At the rigid-ion Morse (force field) level, β-quartz GeO2 (space group P6222) shows a volume of 17.1 Å³ per atom. In the lab, GeO2 (P42/mnm) shows a volume of 9.26 Å³/atom (diffraction).